Calculated properties

According to MACE-MPA-0 (machine-learned potential), Nb₂SrBaO₆ [P4/mmm] has a shear modulus (Hill average) of 72.54 GPa, a Young's modulus (Hill average) of 189.5 GPa, an elastic constant C11 of 310.1 GPa, an elastic constant C12 of 91.00 GPa, an elastic constant C13 of 88.90 GPa and an elastic constant C33 of 307.8 GPa.

At the DFT-r2SCAN level, SrAu5 [P6/mmm] shows a density of states within about 0.2 eV of the Fermi level of 0.376 states/eV per atom.

According to DFT (LDA), CuGeSSe [Pm] has a density of states within about 0.2 eV of the Fermi level of 0.426 states/eV per atom.

According to revTPSS, Ge11Si [Cm] has a computed smallest direct gap of 0.265 eV.

At the DFT-PBE level, anti-NiAs-type NbN shows a volume of 10.9 Å³ per atom. Experimentally, it has a volume of 10.55 Å³/atom (diffraction).

At the PBE+D3(BJ) level, Mo₂WNbS₈ [P3m1] (uniaxially strained by +1.5% along [11̄00]) shows an energy relative to the unstrained cell of 2.324 meV/atom and a uniaxial stress, positive in tension of 2.976 GPa.

At the DFT-PBE level, Zn₅CdO₆ [Cm] ((100)-plane biaxial strain: +2.4%) shows a volume of 13.3 Å³ per atom.

According to PBE0@PBE, pyrite-type SnO₂ (+2% (111) biaxial strain, out-of-plane dimension fixed) has a computed smallest direct gap of 1.656 eV. When unstrained SnO2 (tetragonal, P42/mnm) is measured, the band gap is 3.6 eV.

At the MACE-MPA-0 (machine-learned potential) level, NbTaC₂ [P6̄m2] shows an energy of formation of -0.47 eV per atom.

At the revPBE+SOC level, SnAg₂Mn [Fm3̄m] (cell parameters taken from MnRh₂Sn) shows a density of states within about 0.2 eV of the Fermi level of 0.367 states/eV per atom, a mean Fermi velocity of 6.492 10⁵ m/s and a largest spin moment on one atom of 3.683 μB.

According to WC, SiO₂ [Ima2] (+2% (001) biaxial strain, out-of-plane dimension fixed) has a mean electron mass of 1.18 electron masses. Measurements on SiO2 (amorphous) find an electron mass of 0.5 m_e (film, tunnelling effective mass, thermally grown thin oxide, Fowler-Nordheim tunnelling).

At the MACE-MPA-0 (machine-learned potential) level, BaSrNiAsO6 [F-43m] shows a lowest optical phonon at the zone centre (negative if imaginary) of 59.09 cm⁻¹.